Task: estimate the r2SCAN+U result for triclinic K<sub>3</sub>NiO<sub>5</sub>Se [P-1].
Answer: E<sub>f</sub> -1.44 eV per atom

Task: estimate the DFT-PBE result for cubic Os<sub>2</sub>TaV [Fm-3m].
Answer: calculated density 16.86 g/cc, E<sub>hull</sub> (compound itself excluded from the hull) 64 meV atom⁻¹, cohesive energy 7.77 eV per atom and electronic DOS g(E<sub>F</sub>) 1.29 per eV per atom

Q: What does the Hubbard-I limit (on PBEsol, with multiplets scaled to measurement) give for SmAcAl [Pnma]?
A: The energy of the unoccupied 4f level above the Fermi level is 0.50 eV and the rare-earth valence (Hubbard-I) is 3.

Task: estimate the DD-r2SCANH with spin-orbit coupling result for cubic F<sub>6</sub>PaRb [Fm-3m].
Answer: computed energy gap 12.27 eV

Task: estimate the PBEsol+DMFT at 600 K with a fixed double counting result for Hf2MnCu [P4/mmm] (double counting: fixed, kelvin: 600).
Answer: proportion of states on the magnetic ions at the poorer edge of the DMFT band gap, defined as 0 if the gap is absent or set by a broad band 0.0 % and mean persistent Mn moment (DMFT) 1.3 μ_B

Task: estimate the DFT-r2SCAN result for CuAs2Cl [C2/m].
Answer: average volume per atom 22.7 A^3/atom

Task: estimate the DFT-r2SCAN result for orthorhombic AsMgPd [Pnma].
Answer: E<sub>f</sub> -0.57 eV per atom

Q: What does DFT-PBE give for LiMgPtSn [F-43m]?
A: The average volume per atom is 17.1 A^3/atom.
In the lab, it shows a volume of 16.36 Å³/atom (diffraction).

Task: estimate the DFT-r2SCAN result for orthorhombic Mg<sub>6</sub>O<sub>8</sub>Pt [Cmmm].
Answer: calculated density 5.13 g/cc, E<sub>hull</sub> (compound itself excluded from the hull) 45 meV atom⁻¹ and cohesive energy 5.06 eV per atom

Task: estimate the r2SCAN+rVV10 result for NiTcCl6 [R-3].
Answer: calculated density 3.76 g/cc, E<sub>hull</sub> (compound itself excluded from the hull) 43 meV atom⁻¹ and cohesive energy 3.46 eV per atom

Q: What does DFT-PBE give for tetragonal rubidium iodide (RbI) [I4/mcm]?
A: The E<sub>f</sub> is -1.47 eV per atom.
When RbI (Fm-3m) is measured, the formation enthalpy is -328 kJ/mol (298 K).

Task: estimate the DFT-PBE result for rhombohedral B<sub>5</sub>Ti<sub>3</sub>Zn<sub>2</sub> [R-3m].
Answer: average volume per atom 10.5 A^3/atom